When the (100) surface of LaAg3Al in I4mm (8.6 Å film) is calculated with LDA, the electron work function is 3.9 eV.
When the (110) surface of Ti3FeRh2 in P4/mmm (6.2 Å film) is calculated with r2SCAN+rVV10 (remark: doubtful), the mean density of states in a window of roughly ±0.2 eV centred on E_F is 0.816 states/eV per atom.
When Mn substituting for Y (17-fold site) in YSi3 in I4/mmm (1 in 8) is calculated with PBEsol, the ΔE_sub is 3.2 eV.
When a substitutional Pt impurity at the Rh site (PtRh) in MgTiIrRh in F-43m (1 in 8) is calculated with r2SCAN+SOC, the mean density of states in a window of roughly ±0.4 eV centred on E_F is 0.384 states/eV per atom.
When the (10-10) surface of CrIr2 in P-62m (6.2 Å film) is calculated with PET-OMat-S (machine-learned potential), the surface energy σ is 2.6 J/m².
We ran HSE12s on a two-dimensional crystal of Mo2S3Te in C2/m (3 layers) (remark: doubtful) and found that its m_e* is 0.59 m0.
When Ca3MnCo2Ru3P6 in F222 is calculated with PET-OMat-S (machine-learned potential), the polycrystalline shear modulus in the Voigt-Reuss-Hill approximation is 67.91 GPa, the aggregate Young's modulus Y (VRH) is 159.2 GPa, the highest Gamma-point phonon wavenumber of the calculated cell is 421.7 1/cm, the E_mix (ref. CaMnRuP2 and CaCoRuP2, both I-4m2) is -8.407 meV/atom, the ν_VRH is 0.172 and the longitudinal acoustic velocity (polycrystalline average) is 5.536 km s⁻¹.
We ran r2SCAN on the (100) surface of WTiSi2 in Pmn21 (6.0 Å film) and found that its mean density of states in a window of roughly ±0.2 eV centred on E_F is 0.612 states/eV per atom.
We ran PET-OMat-S (machine-learned potential) on the neutral Br vacancy (VBr) in antifluorite K2OsBr6 (36-atom cell, from the pure elements) and found that its E_form is 1.7 eV.
When Co2ZrGe2 in Fmmm is calculated with HSE06, the bulk modulus is 183 GPa.
We ran HSE06 on Ca2MgSe3 in Immm and found that its theoretical E_g^dir is 3.375 eV.
When ZnTe in R-3m is calculated with LDA, the m_e* is 0.13 m0. In the lab, ZnTe (F-43m) shows an electron mass of 0.13 m_e.
We ran HSE12s on ErAu2Sn in I4/mmm and found that its mean atomic volume is 21 Å³ per atom.
When the (11-20) surface of Co3Ni2Ag in P-6m2 (3.8 Å film) is calculated with HSE06 (remark: doubtful: the cells may be in different spin or electronic states, so their differences needn't come from the stated change), the electron work function is 4.4 eV.
When the (110) surface of Cs2NaScH6 in Fm-3m (12.5 Å film) is calculated with N12-SX, the theoretical E_g^dir is 4.069 eV.
We ran r2SCAN on LaPtPdIn in P63mc and found that its mean density of states in a window of roughly ±0.2 eV centred on E_F is 0.508 states/eV per atom.
When the (101) surface of Ca3Mg4 in I4/mmm (11.1 Å film) is calculated with r2SCAN, the electron work function is 3.3 eV.
We ran DD-RSH-CAM on a substitutional Fe impurity at the Al site (FeAl) in Ca4Al6O13 in I-43m (1 in 12) and found that its theoretical maximum bandgap in the neighbourhood of the Fermi energy is 7.894 eV, its theoretical E_gap (HOMO-LUMO) is 7.894 eV, its cell spin magnetic moment is 5 Bohr magnetons and its largest local spin magnetic moment μ_spin is 4.288 Bohr magnetons.
We ran PBEsol on In2AlGaSe6 in P1 and found that its formation enthalpy is -0.6 eV atom⁻¹.
We ran OFR2 on the neutral Cu vacancy (VCu) (site 4 of 5) in SrMgCu10 in Pmmm (24-atom cell) and found that its mean density of states in a window of roughly ±0.4 eV centred on E_F is 0.346 states/eV per atom.
When the (11-20) surface of Au3In3Sb in R-3 (8.3 Å film) is calculated with r2SCAN, the electron work function is 4.2 eV.
We ran PBEsol on a substitutional P impurity at the O site (PO) (next to 1 Mg and 2 Mo) in wolframite-type MgMoO4 in P2/c (6.25% P) and found that its cell spin magnetic moment is 0.999 Bohr magnetons and its largest local spin magnetic moment μ_spin is 0.377 Bohr magnetons.
When a substitutional Zn impurity at the Cu site (ZnCu) in MgAgCu in P4/nmm (1 in 8) is calculated with SCAN+rVV10, the mean density of states in a window of roughly ±0.4 eV centred on E_F is 0.264 states/eV per atom.
When InGaAlP3 in Cc is calculated with HSE06, the mean atomic volume is 22 Å³ per atom.
We ran PBEsol on neutral C in an interstitial position (C_i) in CaAu2Zn5 in Immm (24-atom cell) and found that its mean density of states in a window of roughly ±0.4 eV centred on E_F is 0.335 states/eV per atom.
We ran r2SCAN+SOC on the neutral Si vacancy (VSi) (site 4 of 5) in Zr2Ti6Si7Ge in Cm (32-atom cell) and found that its mean density of states in a window of roughly ±0.4 eV centred on E_F is 0.488 states/eV per atom.
When the (101) surface of Zr4AlAs in P4/mcc (6.3 Å film) is calculated with r2SCAN+SOC (remark: doubtful: it includes the strain energy of another functional's geometry), the surface energy σ is 1.8 J/m².
We ran HSE06 on a neutral La vacancy in LaYPd2 in P4/mmm (32-atom cell, from the pure elements) (remark: doubtful: it includes the strain energy of another functional's geometry) and found that its E_form is 1.0 eV.
We ran r2SCAN+rVV10 on a neutral Nb self-interstitial (Nb_i) in Hf3NbS8 in P-3m1 (36-atom cell) (remark: doubtful: the cells may differ in a second way, such as a distortion that only some of them made, so their differences needn't come from the stated change) and found that its mean density of states in a window of roughly ±0.4 eV centred on E_F is 0.160 states/eV per atom.
When the (010) surface of HfTa2Nb2C5 in C2/m (9.0 Å film) is calculated with r2SCAN, the theoretical E_g is 0.0 eV.
When a substitutional N impurity at the O site (NO) (site 2 of 2) in a sheet of MoO2Cl2 (1 in 8) is calculated with r2SCAN+rVV10, the conduction band minimum below the vacuum level is 7.5 eV.
When SrPdTe in I41md is calculated with PBEsol, the formation enthalpy is -1.1 eV atom⁻¹.